platinum ditelluride (PtTe2) (Fd-3m) | r²SCAN | V/N: 29.6 Å³ per atom; vs lab value: PtTe2 (P-3m1): volume = 24.43 Å³/atom (diffraction)
K2Na2Te4Ti (C222), (100) in-plane biaxial strain of -2% | r²SCAN | V/N: 39.6 Å³ per atom
zinc-blende AlP (F-43m), +1% uniaxial strain along [110] | r²SCAN | V/N: 20.6 Å³ per atom
HgSbP (P3m1) | r2SCAN+D3(BJ) | V/N: 28.7 Å³ per atom
BiInNa2Te4 (P2/m) | r²SCAN | V/N: 31.7 Å³ per atom
Ge2Ni2STe3 (R3m) | r²SCAN | V/N: 22.9 Å³ per atom
Cl4PbSr (R-3m), superlattice with a 2 + 2 repeat | LDA | V/N: 26.7 Å³ per atom
D019 Fe3Ga (P6_3/mmc), +1.6% strain applied along the [0001] axis | HISS (remark: doubtful) | V/N: 13.5 Å³ per atom; vs lab value: unstrained Fe3Ga (Pm-3m): volume = 12.67 Å³/atom (diffraction)